DFT results

Mn₆AgZnN₂ (P4/mmm) by GGA-PBE (remark: doubtful: it includes the strain energy of another functional's geometry) → formation energy -0.10 eV per atom
In₂GaAlSb₄ (R3m) by LAK (remark: doubtful: it includes the strain energy of another functional's geometry) → formation energy -0.25 eV per atom
TiCoZn₂ (Fm3̄m) by GGA-PBEsol → density of states within about 0.2 eV of the Fermi level 0.548 states/eV per atom, mean Fermi velocity 3.598 10⁵ m/s
PbFCl (P4/nmm), on the lattice of BaFCl by MACE-MPA-0 (machine-learned potential) (remark: without LO-TO splitting) → highest zone-center phonon 274 cm⁻¹
MoWO₄ (Cmmm) by revTPSS (remark: doubtful: it includes the strain energy of another functional's geometry) → formation energy -1.79 eV per atom
Ti₄MoN₅ (R3̄m), (0001) biaxial strain, ε = +2% by PET-OMat-S (machine-learned potential) → volume 9.9 Å³ per atom
MnFe₃P₂ (Pm) by GGA-PBE → formation energy -0.51 eV per atom
RhPtCu₆ (P6̄m2), (101̄0) biaxial strain, ε = -1% by GGA-PBE → density of states within about 0.2 eV of the Fermi level 0.565 states/eV per atom, energy relative to the unstrained cell 1.421 meV/atom, mean in-plane stress, positive in tension -1.870 GPa
MnFe2 (P-3m1), -3% biaxial strain in the (0001) plane by r²SCAN (remark: without LO-TO splitting) → highest zone-center phonon 295 cm⁻¹
InAlP2 (P-4m2), -0.8% biaxial strain in the (001) plane by r²SCAN → lowest optical phonon at the zone centre (negative if imaginary) 105.9 cm⁻¹
MoC (molybdenum monocarbide) (Cmcm) by r²SCAN → density 7.941 g/cm³, mean distance to the nearest neighbour 2.133 Å, lattice constant a 3.028 Å, lattice constant b 9.972 Å, lattice constant c 2.990 Å, mean distance from the C site to its 2 nearest neighbours 2.133 Å; vs experimental value: MoC (phase not stated): density = 8.78 g/cm³ (293 K, theoretical, from lattice parameters)
B₂Al₅P₂As₅ (R3m) by GGA-PBE → density 3.502 g/cm³, mean distance to the nearest neighbour 2.285 Å, lattice constant a 3.826 Å, lattice constant c 66.53 Å, mean distance from the B site to its 4 nearest neighbours 2.250 Å
VTaC2 (I41/amd), +2% uniaxial strain along [100], other dimensions held by GGA-PBEsol → calculated band gap 0.00 eV
LaSe (lanthanum monoselenide) (Fm3̄m), in the unit cell of LaS by CHGNet 0.3.0 (machine-learned potential) → bulk modulus 113 GPa; vs experimental value: unstrained LaSe (Fm-3m): bulk modulus = 74 GPa (powder, synchrotron X-ray diffraction in a diamond anvil cell)
Mg₃CdF₈ (Pm3̄m) by GGA-PBEsol → calculated band gap 4.43 eV
MgZnO₂ (R3̄m) by PW91 → calculated smallest direct gap 2.798 eV; vs experimental value: MgZnO2 (alloy, P63mc): band gap = 4.5 eV (film)
In₄Se₃S, isolated sheet, both in-plane lattice constants changed by +4% by DFT-LDA (remark: doubtful) → ionization energy 6.01 eV
CaPdF₆ (R3̄) by GGA-PBE (remark: doubtful) → lattice constant a 5.468 Å; vs experimental value: a = 5.19 Å (powder)
LiGe (Immm) by r²SCAN → density of states within about 0.2 eV of the Fermi level 0.164 states/eV per atom, mean Fermi velocity 6.962 10⁵ m/s
CdS (cadmium sulphide) (P6₃mc), in the unit cell of CdSe by GGA-PBE → lowest optical phonon at the zone centre (negative if imaginary) 49.22 cm⁻¹
CoHg₅O₆ (P3m1) by GGA-PBE → calculated band gap 0.00 eV
marcasite-type osmium diphosphide, -1% strain applied along the [100] axis by GGA-PBEsol → volume 14.5 Å³ per atom; vs experimental value: unstrained OsP2 (Pnnm): volume = 14.45 Å³/atom (120 K, diffraction)
GeSb₂Te₄ (GST124) (R3̄m), uniaxial ε_[11̄00] = +2%, ε⊥ = 0 by SevenNet-l3i5 (machine-learned potential) → energy relative to the unstrained cell 1.326 meV/atom, uniaxial stress, positive in tension 0.719 GPa
rutile WO2 (P42/mnm) by GGA-PBE → density 10.62 g/cm³, mean distance to the nearest neighbour 1.980 Å, lattice constant a 4.995 Å, lattice constant c 2.705 Å, mean distance from the W site to its 6 nearest neighbours 2.032 Å; vs experimental value: WO2 (P21/c): density = 11.05 g/cm³